Calculated properties

formula; space group; system; functional; remark; result; experimental value
iron diindium tetrasulfide; Fd-3m, #227; +3.6% strain along [001], no Poisson relaxation; HSE06 hybrid DFT; -; maximum local spin moment 3.405 μB; -
Mn3SeO6; R3; -; GGA-PBE; -; maximum local spin moment 4.708 μB; -
CdCo₂SnO₆; R3, #146; lattice parameters set to CdTi₂SnO₆ values; PBEsol+U; -; maximum local spin moment 2.770 μB; -
Y6CoBr10; P-1; -3% uniaxial strain along [100]; GGA-PBEsol; doubtful: the cells may differ in a second way, such as a distortion that only some of them made, so their differences needn't come from the stated change; "maximum local spin moment 0.128 μB; elastic strain energy 4.677 meV/atom; σ (uniaxial, tension positive) -1.036 GPa"; -
MgCoMo₂O₈; C2/m, #12; -; PBE+U; -; maximum local spin moment 2.740 μB; -
AgCo₂AsO₄; Pmn2₁, #31; -; PBE+U; -; maximum local spin moment 2.630 μB; -
ordered Ba₀.₅Ca₀.₅RuO₃; I-42m, #121; -; HSE06 hybrid DFT; -; maximum local spin moment 1.418 μB; -
SrNiSi₂O₆; C2/c, #15; -; PBE+U; -; maximum local spin moment 1.810 μB; -
WVSe2Te2; P-6m2; -; GGA-PBE; -; maximum local spin moment 1.200 μB; -
Li₄Fe₃CoO₈; C2/m, #12; -; PBE+U; -; maximum local spin moment 4.280 μB; -
CrVO4-type PVO4; Cmcm; -; r2SCAN meta-GGA; -; maximum local spin moment 1.888 μB; ordered moment = 0.8 μB (for V, 2 K, neutron powder diffraction)
Ni3Au5; P4mm; -; DFT-LDA; -; maximum local spin moment 0.439 μB; -
HgMnS₂; Cm, #8; (001) in-plane biaxial strain of -1.6%; GGA-PBE; -; "maximum local spin moment 4.128 μB; elastic strain energy 3.217 meV/atom; half-trace of the in-plane stress tensor (compression negative) -1.259 GPa"; -
LuVHg; Fmm2, #42; -3% (010) biaxial strain, out-of-plane dimension fixed; GGA-PBEsol; -; "maximum local spin moment 2.421 μB; half-trace of the in-plane stress tensor (compression negative) -7.880 GPa"; -
HfWTi₂O₈; P-4m2, #115; -; GGA-PBEsol; -; maximum local spin moment 0.464 μB; -
Sr4Fe6TeO16; Fmm2; -; r2SCAN meta-GGA; -; maximum local spin moment 3.950 μB; -
Ba₃ScCoO₆; R-3c, #167; -; PBE+U; -; maximum local spin moment 0.000 μB; -
Cu₂ZnV₃O₈; C2/m, #12; -; r2SCAN meta-GGA; -; maximum local spin moment 1.220 μB; -
grattarolaite (Fe₃PO₇); -; (0001) in-plane biaxial strain of +1.2%; GGA-PBE; not the ground state; "maximum local spin moment 3.995 μB; elastic strain energy 1.556 meV/atom; half-trace of the in-plane stress tensor (compression negative) 1.985 GPa"; unstrained Fe3PO7 (rhombohedral, non-centrosymmetric, R3m): ordered moment = 4.3 μB (powder, for Fe)
Bi2FeAlO6; R3; -; PBE0; -; maximum local spin moment 4.195 μB; -
LiLaNi₂F₈; I422, #97; -; r2SCAN meta-GGA; -; maximum local spin moment 1.770 μB; -
Na₂V₂CrO₇; P-42₁m, #113; -; r2SCAN meta-GGA; -; maximum local spin moment 3.490 μB; -
Mg₃Mn₆Ge₅; P6₃/m, #176; -; GGA-PBE; -; maximum local spin moment 3.020 μB; -
A-gadolinium sesquioxide; -; (0001) in-plane biaxial strain of -1%; WC; -; maximum local spin moment 7.001 μB; -
eta-carbide W₆Fe₆C; -; -; GGA-PBE; -; maximum local spin moment 0.620 μB; -
NaLuMn₆O₈; R3, #146; -; r2SCAN meta-GGA; -; maximum local spin moment 4.420 μB; -
silver chromium disulfide; C2/m, #12; (001) in-plane biaxial strain of +2.4%; GGA-PBEsol; -; "maximum local spin moment 2.613 μB; elastic strain energy 10.42 meV/atom; half-trace of the in-plane stress tensor (compression negative) 3.925 GPa"; AgCrS2 (R3m): ordered moment = 2.66 μB (for Cr, at 1.5 K, by neutron diffraction, on a powder)
NbTi3Se8; P-4m2; at 1 GPa; DFT-LDA; -; maximum local spin moment 0.337 μB; -
ordered Sr₀.₅Ca₀.₅RuO₃; P4/mmm, #123; -; GGA-PBE; -; maximum local spin moment 1.388 μB; -
spinel ZnCr₂Se₄; -; -; DFT-LDA; -; maximum local spin moment 2.709 μB; ordered moment = 3 μB (for Cr, 4.2 K)
RuFeGa₂; P4/mmm, #123; under 6 GPa pressure; r2SCAN meta-GGA; doubtful; maximum local spin moment 2.277 μB; -
VIr4B2P; I4/mcm; -; GGA-PBE; -; maximum local spin moment 0.900 μB; -